Q: What does HSE06 give for Bi6O12W (No. 148)?
A: The theoretical band-gap energy is 3.4 eV.

Experimentally, NiSbTm (F-43m) has a volume of 20.26 Å³/atom (diffraction).
Q: What does r2SCAN give for NiSbTm (No. 216)?
A: The mean atomic volume is 20 Å³/atom.

Q: What does r2SCAN give for TiGeO4 (P-421m)?
A: The total magnetic moment per atom is 0.0 Bohr magnetons per atom.

Task: estimate the HSE06 result for S3SeSi4 (No. 2).
Answer: theoretical band-gap energy 0.4 eV

Q: What does r2SCAN give for C4NbTi3 (No. 65) (spin-restricted)?
A: The theoretical band-gap energy is 0.0 eV.

Task: estimate the r2SCAN result for interstitial nitrogen (N(i)) in AlB2-type B2Zr.
Answer: lattice volume expansion due to a single nitrogen interstitial 10.0 Å³ and M_tot(host cell + one N atom) − M_tot(host cell) 0.00 μB

Q: What does r2SCAN+rVV10 give for Ti3O (P-31c)?
A: The E_f is -1.6 eV per atom.

Task: estimate the band alignment (HSE06, as a correction to r2SCAN+rVV10) result for the (110) surface of MgGa2SiN4 (Pmn21) (against: InP) (remark: about 0.6 eV less on a face of like energy).
Answer: E_CBM − E_CBM(InP) for the most stable facet in HSE06 2.47 eV